DFT results

GaCuSeTe (space group #24) by HSE06 → calculated Eg 1.18 eV [experimental value: GaCuSeTe (I-42d): band gap = 1.4 eV (film, optical transmittance and reflectance)]
2H β-gallium(II) selenide by HSE06@PBE → calculated Eg 1.60 eV [experimental value: band gap = 2.04 eV (hexagonal)]